SrCaZrTiO6 (P-42c) was studied in r²SCAN+D3(BJ)-ATM, where its volume equals 12.5 Å³/atom.
Within PBE+D3(BJ), AuBiAsI (R3m, rhombohedral) is found to have a volume of 33.5 Å³/atom.
Measurements on YS (Fm-3m) find a volume of 20.65 Å³/atom (diffraction). Within LAK, rock-salt YS (Fm-3m, cubic) is found to have a volume of 21.8 Å³/atom.
Experimentally, ZnP2O6 (Cc) has a volume of 13.17 Å³/atom (293 K, diffraction). β-ZnP2O6 was studied in DFT (PBEsol), where its volume equals 13.4 Å³/atom.
Within PBE+D3(BJ), the tantalum platinum sulfide TaPtS4 (P2/m, monoclinic) is found to have a volume of 19.1 Å³/atom.
the hafnium niobium oxide Hf3Nb2O10 (I4/mmm, tetragonal) was studied in rSCAN, where its volume equals 10.6 Å³/atom.
Ru2SnSeS2 (Pc, monoclinic) was studied in DFT (PBE), where its volume equals 18.2 Å³/atom.
Experiment gives unstrained AlAs (F-43m) a volume of 22.67 Å³/atom (diffraction). Within GFN1-xTB (tight binding), the aluminum arsenide AlAs (+0.8% biaxial strain in the (110) plane) is found to have a volume of 21.9 Å³/atom.